Simulation summary

Crystal; Space group; System; lab value; Functional; Drude plasma energy ħω_p [eV]
cubic SrPd6P2; Pa-3; -; -; r2SCAN, from the optical spectrum; 1.97
rhombohedral Y2AgAl3; R-3m; -; -; r2SCAN, from the optical spectrum; 4.53
rock-salt YSb; -; -; -; r2SCAN, from the optical spectrum; 2.12
TiNbN2; P4/mmm; -; Ti0.5Nb0.5N (alloy, Fm-3m): plasma energy 8.57 eV (film, ellipsometry); r2SCAN, from the optical spectrum; 9.17
Y2Zn2Te; P-6m2; wavelength: 633, thickness: 10; -; r2SCAN+rVV10, from the optical spectrum; 2.88
TlTcO3; Pm-3m; -; -; r2SCAN, from the optical spectrum; 3.18
orthorhombic Nd2Ga2Ge; Cmcm; -; -; r2SCAN, from the optical spectrum; 2.72
Mn3CoB4; Pm; -; -; r2SCAN, from the optical spectrum; 2.95
half-Heusler MgAuSn; -; -; -; r2SCAN, from the optical spectrum; 6.78
hexagonal Zr10Sn3Bi3; P-62m; -; -; r2SCAN+rVV10, from the optical spectrum; 2.37
orthorhombic Ta3AlC; Cmcm; -; -; r2SCAN, from the optical spectrum; 3.68
ZrTi3N4; Cmmm; -; -; r2SCAN, from the optical spectrum; 7.24
tetragonal TaMo2; I4/mmm; -; -; r2SCAN, from the optical spectrum; 7.02
tetragonal ThFe2Si2; I4/mmm; -; -; r2SCAN+rVV10, from the optical spectrum; 2.03
cubic MgNbFe4; F-43m; -; -; r2SCAN, from the optical spectrum; 3.04
Y3AlN2; P63/mmc; -; -; r2SCAN, from the optical spectrum; 3.67